Computed values

When orthorhombic Co$_6$Al$_5$Si (cobalt aluminum silicide) [Cmmm] is calculated with r²SCAN+DMFT at 600 K with a fixed double counting, the magnetic ions' share of the states at the poorer edge of the gap by DMFT, taken as 0 if there is no gap or a wide band sets it is 0.00 %. We ran r²SCAN+rVV10 on the (01-18) surface of RaSrNBr [R-3m] and found that its surface energy is 0.44 J/m2. When tetragonal CuRa$_2$TeO$_6$ [I4/mmm] is calculated with r²SCANh, the formation energy is -1.92 eV/atom. We ran r2SCAN meta-GGA on the (301) surface of MgPd4Au4 [I4/mmm] and found that its work function is 4.96 eV. When monoclinic Sr$_3$OTe$_2$ [C2/c] is calculated with HSE06 hybrid DFT, the computed least direct gap is 3.30 eV. When orthorhombic intermetallic Th$_2$Cu$_2$Sn(111) [Cmmm] is calculated with r²SCAN+rVV10, the surface energy is 1.41 J/m2. We ran r2SCAN meta-GGA on triclinic GaBaSi$_5$O$_2$N$_7$ [P1] and found that its shear modulus is 88 GPa and its Young's modulus is 222 GPa. When tetragonal LiPN$_2$ [I-42d] is calculated with derived from DFT (r²SCAN), the band gap of the r2SCAN run from which G0W0 starts is 4.35 eV. We ran r2SCAN meta-GGA on the (110) face of orthorhombic Ni$_5$Ge (nickel germanide) [Cmme] and found that its surface energy is 1.81 J/m2. When rhombohedral AlYCO [R-3m] is calculated with r2SCAN meta-GGA, the volume is 13.4 Å³/atom. We ran AFQMC on cohesion (against r²SCAN) on Mg2NCl [R-3m] and found that its correction by AFQMC to the cohesive energy is -0.01 eV per atom. When cubic intermetallic La$_{12}$Ni$_6$Ga(110) [Im-3] (different cut, spin-unpolarized) is calculated with r2SCAN meta-GGA (remark: perhaps lowered by a distortion), the surface energy is 0.82 J/m2. We ran r2SCAN meta-GGA on Kurrol's salt (sodium metaphosphate) [P2$_1$/c] and found that its formation energy is -2.40 eV/atom. Measurements on NaPO3 (phase not stated) find a formation enthalpy of -288.6 kcal/mol (298 K). When BaLu2S4 [Pnma] is calculated with r2SCAN meta-GGA, the volume is 24.6 Å³/atom. Experiment gives BaLu2S4 (Pnma) a volume of 24.44 Å³/atom (293 K, diffraction). When tetragonal RbCaAs (rubidium calcium arsenide) [P4/nmm] is calculated with r²SCAN+rVV10, the magnetic moment is 0.00 μB/atom. When murdochite-type MnNi$_6$O$_8$ is calculated with r²SCAN+U, the volume is 9.6 Å³/atom. In experiments on it, the volume is 9.60 Å³/atom (diffraction). We ran r²SCAN+U on orthorhombic LuVO$_3$ (lutetium vanadium oxide) [Pnma] and found that its formation energy is -3.25 eV/atom. When the (10-10) surface of Mg14GaAl [P-6m2] is calculated with r2SCAN meta-GGA, the surface energy is 0.69 J/m2. We ran r2SCAN meta-GGA on trigonal SrCa$_2$C$_3$O$_9$(0001) [P31c] and found that its surface energy is 0.69 J/m2. We ran r2SCAN meta-GGA on wurtsalt ZrZnN$_2$ and found that its shear modulus is 89 GPa and its Young's modulus is 231 GPa. When AgIn3P2Se2 [P-4m2] is calculated with the RPA on the bulk modulus (on r²SCAN's orbitals), the bulk modulus by the RPA is 63.4 GPa. When monoclinic TiVO$_4$ (titanium vanadium oxide) [P2/c] (start: HSE06) is calculated with DFT (HSE06), the band gap of the HSE06 run from which G0W0 starts is 1.75 eV. We ran r2SCAN meta-GGA on the (10-11) surface of Ti5Sn3O [P63/mcm] and found that its surface energy is 1.43 J/m2. We ran r²SCAN+U on CsFeF3 [C2/c] and found that its volume is 16.3 Å³/atom. In the lab, CsFeF3 (P63/mmc) shows a volume of 16.31 Å³/atom (diffraction).